Simulation summary

1. MnCo (space group P-6m2): PET-OMAD-S (machine-learned potential) volume 10.0 Å³/atom
2. MgCd2ZnO4 (space group Cm): PBEsol+D3(BJ) volume 13.6 Å³/atom
3. Sn2O3 (space group C2/m), -1% biaxial strain in the (001) plane: DFT (LDA) volume 14.5 Å³/atom
4. BiSb3P4S4 (space group P1): PET-MAD-S 1.6+D3(BJ) (machine-learned potential) volume 26.8 Å³/atom
5. YHSe2 (space group Pmn21): r²SCAN+D3(BJ) volume 24.1 Å³/atom
6. defect chalcopyrite CdAl2Te4 (space group I-4): DFT (LDA) volume 30.5 Å³/atom
7. BaCaSe2 (space group P63/mmc): MACE-MPA-0+D3(BJ) (machine-learned potential) volume 30.4 Å³/atom
8. BePbSb2 (space group I-42d), +2% biaxial strain in the (100) plane: r²SCAN+D3(BJ) volume 29.5 Å³/atom
9. Pb2SeTe (space group C2/m): GAM volume 35.5 Å³/atom
10. L12 Ni3Co (space group Pm-3m): HISS volume 11.1 Å³/atom
11. Al2MoNi (space group P4mm): DFT-r2SCAN volume 14.0 Å³/atom
12. antimony phosphate (SbPO4) (space group Cmcm): SevenNet-l3i5 (machine-learned potential) volume 14.4 Å³/atom
13. Cd2HgTe4Zn (space group Pm): PET-OMat-S (machine-learned potential) volume 34.7 Å³/atom
14. Ti4PtAg (space group Cmmm): SevenNet-0 (machine-learned potential) volume 16.8 Å³/atom
15. HfTiS3Se (space group Cm): r²SCAN+D3(BJ) volume 21.5 Å³/atom
16. Ga2MnNi3 (space group P-3m1), -0.75% biaxial strain parallel to (0001): DFT-r2SCAN volume 11.9 Å³/atom
17. Be4IrTl (space group F-43m): DFT-r2SCAN volume 11.1 Å³/atom
18. MoNiP2 (space group P63/mmc): r²SCAN+rVV10 volume 13.3 Å³/atom
19. lanthanum tantalate (LaTaO4) (space group Cmc21): SevenNet-l3i5 (machine-learned potential) volume 14.0 Å³/atom; vs measured: volume = 13.72 Å³/atom (diffraction)
20. GeHfS (space group P4/nmm): r²SCAN+rVV10 volume 17.2 Å³/atom; vs measured: volume = 17.25 Å³/atom (diffraction)
21. NiPtSi (space group P3m1), under uniaxial strain of +3.6% in the [1-100] direction: N12 (remark: doubtful: it relaxed to a cell whose proportions differ from the given one's by over 8%) volume 12.9 Å³/atom
22. Ca2S3Y (space group P-3m1), under uniaxial strain of +1.5% in the [0001] direction: DFT-r2SCAN volume 22.4 Å³/atom
23. SiSn (space group R-3m): HSE03 volume 27.0 Å³/atom
24. Pb5SiC2 (space group R3m): SG4 volume 24.5 Å³/atom
25. In3Y2Zn (space group Cm): DFT-PBEsol volume 23.1 Å³/atom
26. Ir2RhNi (space group I-4m2): PET-OMat-S (machine-learned potential) volume 13.5 Å³/atom
27. AgPdY2 (space group P4/mmm): DFT (LDA) volume 21.1 Å³/atom
28. Hf2C (space group P-3m1): DFT-r2SCAN volume 16.5 Å³/atom
29. BrCdCl3K2 (space group Cm): DFT-r2SCAN volume 29.1 Å³/atom
30. CdPb3SeTe3 (space group Amm2): DFT (LDA) volume 30.3 Å³/atom
31. C4Nb2TaV (space group Pmmm): DFT-PBEsol volume 10.5 Å³/atom
32. AlAsBa2O6 (space group Fm-3m): DFT-HSE06 volume 11.7 Å³/atom